Calculated properties

1. Ta2WCN2 in #187: WC average volume per atom 11 Å³ per atom
2. ZnTe, +1.6% (001) biaxial strain: PBE+D3(BJ) average volume per atom 29 Å³ per atom [experimental value: unstrained ZnTe (F-43m): volume 28.22 Å³/atom (diffraction)]
3. fcc In: PET-OMAD-S (machine-learned potential) average volume per atom 26 Å³ per atom [experimental value: In (I4/mmm): volume 26.02 Å³/atom (diffraction)]
4. antifluorite Na2O, pressurized to 7.5 GPa: rev-vdW-DF2 average volume per atom 13 Å³ per atom [experimental value: Na2O (Fm-3m) at ambient pressure: volume 14.25 Å³/atom (diffraction)]
5. Rb3VO8 in I-42m: PBEsol average volume per atom 16 Å³ per atom
6. WC-type TaC in #187: PET-MAD-S 1.6 (machine-learned potential) average volume per atom 12 Å³ per atom [experimental value: TaC (Fm-3m): volume 11.04 Å³/atom (diffraction)]
7. LiF, pressurized to 5 GPa: PBEsol average volume per atom 8 Å³ per atom [experimental value: LiF (Fm-3m) at ambient pressure: volume 8.17 Å³/atom (diffraction)]
8. rock-salt ZnO: TPSS average volume per atom 10 Å³ per atom [experimental value: ZnO (P63mc): volume 11.90 Å³/atom (293 K, diffraction)]
9. B3 BeTe: MS2 average volume per atom 22 Å³ per atom
10. brucite MgH2O2 in #164, +2% (0001) biaxial strain: PBE+D3(BJ) average volume per atom 8 Å³ per atom [experimental value: unstrained MgH2O2 (P-3m1): volume 8.20 Å³/atom (diffraction)]
11. zinc-blende BeSe, uniaxial [111] strain of +0.75%: r2SCAN average volume per atom 17 Å³ per atom
12. anatase TiO2 in I41/amd, -1% biaxial strain in the (001) plane: PET-OMat-S (machine-learned potential) average volume per atom 12 Å³ per atom [experimental value: unstrained TiO2 (I41/amd): volume 11.36 Å³/atom (diffraction)]
13. Li in #229, pressurized to 0.5 GPa: r2SCAN average volume per atom 20 Å³ per atom [experimental value: Li (Im-3m) at ambient pressure: volume 21.61 Å³/atom (293 K, diffraction)]
14. VTaNbC3 in #107: PBEsol average volume per atom 10 Å³ per atom
15. VIr3 in #221: LDA average volume per atom 14 Å³ per atom [experimental value: volume 13.85 Å³/atom (diffraction)]
16. B6P in #166: PBEsol average volume per atom 9 Å³ per atom
17. rock-salt BaS in Fm-3m: PBE average volume per atom 33 Å³ per atom [experimental value: volume 32.58 Å³/atom (diffraction)]
18. rock-salt CdTe: r2SCAN average volume per atom 28 Å³ per atom [experimental value: CdTe (F-43m): volume 34.01 Å³/atom (diffraction)]
19. Ge2SiC in #115, uniaxial [001] strain of -2%: r2SCAN average volume per atom 16 Å³ per atom
20. rock-salt ScSe in #225: r2SCAN average volume per atom 20 Å³ per atom [experimental value: volume 20.09 Å³/atom (diffraction)]
21. kotulskite (PdTe), uniaxial [0001] strain of -3.6%: PBEsol average volume per atom 21 Å³ per atom [experimental value: unstrained PdTe (P63/mmc): volume 21.17 Å³/atom (diffraction)]
22. CaCdC2O6 in #148: PET-OMAD-S (machine-learned potential) average volume per atom 12 Å³ per atom
23. NbTaW2 in #35: PET-OMat-S (machine-learned potential) average volume per atom 17 Å³ per atom
24. Sb2AlP3 in I-4m2: PET-OMAD-S (machine-learned potential) average volume per atom 25 Å³ per atom
25. cubic diamond (C): rev-vdW-DF2 average volume per atom 6 Å³ per atom [experimental value: volume 5.67 Å³/atom (293 K, diffraction)]
26. GaP: PBEsol average volume per atom 20 Å³ per atom [experimental value: volume 20.24 Å³/atom (diffraction)]
27. CsCl-type PdMg in Pm-3m: PBE average volume per atom 16 Å³ per atom [experimental value: volume 15.78 Å³/atom (diffraction)]
28. half-Heusler LuPdSb: PBEsol average volume per atom 22 Å³ per atom
29. NbTaMo2 in #225: PBEsol average volume per atom 16 Å³ per atom
30. TaP2 in #191: r2SCAN average volume per atom 15 Å³ per atom
31. AgRh in P4/mmm: PBE average volume per atom 16 Å³ per atom
32. NiAs-type IrSn: PBE average volume per atom 20 Å³ per atom [experimental value: volume 19.05 Å³/atom (diffraction)]